B1 lanthanum monosulfide by vdW-DF3-opt2 (remark: without LO-TO splitting) => ω_max(Γ) 266 cm^-1
211 MAX phase Nb₂AlC by PBE0 => unit-cell parameter a 3.113 Å, c 13.799 Å [expt.: a = 3.107, c = 13.888 Å (polycrystal, aluminium-poor samples)]
CsOH (cesium hydroxide) in Cmc2₁ by rVV10 => cell volume per atom 18.4 Å^3/atom
AuSe (gold monoselenide) in C2/m by DFT-LDA => heat of formation -0.04 eV/atom [expt.: formation enthalpy -7.95 kJ/mol, or -0.0412 eV/atom (powder, 298.15 K, Knudsen effusion vapour pressure)]